Simulation summary

1. L12 Pt3Sn, under 4 GPa pressure: DFT (r2SCAN) cell volume per atom 16.1 Å³/atom; vs experiment: Pt3Sn (Pm-3m) at ambient pressure: volume = 16.00 Å³/atom (diffraction)
2. SiO2 (P6222), -1% biaxial strain in the (10-10) plane: MACE-MPA-0 (machine-learned potential) cell volume per atom 13.8 Å³/atom; vs experiment: unstrained SiO2 (P6222): volume = 13.23 Å³/atom (diffraction)
3. monoclinic Al2Ga2PAs3 (Pm): DFT (LDA) cell volume per atom 21.8 Å³/atom
4. tetragonal GdCo4B4 (P42/nmc): DFT (PBE) cell volume per atom 9.8 Å³/atom
5. tetragonal Sn3Si (P-4m2): DFT (PBE) cell volume per atom 31.9 Å³/atom
6. ZrPd4AuZn2 (R-3m): SevenNet-l3i5 (machine-learned potential) cell volume per atom 16.3 Å³/atom
7. CrB-type calcium monosilicide (Cmcm), -2% uniaxial deformation along [010]: DFT (PBE) cell volume per atom 23.6 Å³/atom; vs experiment: unstrained CaSi (Cmcm): volume = 24.22 Å³/atom (diffraction)
8. monoclinic lithium zirconium oxide (C2/c), -1.5% (001) biaxial strain: DFT (PBE) cell volume per atom 10.1 Å³/atom
9. In5Al2P4As3 (R3m): PET-OMat-S (machine-learned potential) cell volume per atom 26.0 Å³/atom
10. SnNiPF (P4/mmm): DFT (LDA) cell volume per atom 15.9 Å³/atom
11. monoclinic Na8Ti3SnO12 (C2), under 2 GPa pressure: PET-MAD-S 1.6+D3(BJ) (machine-learned potential) cell volume per atom 10.7 Å³/atom
12. HfTa3O8 (Pmmm), -1.5% uniaxial strain along [010]: PET-MAD-S 1.6 (machine-learned potential) cell volume per atom 11.8 Å³/atom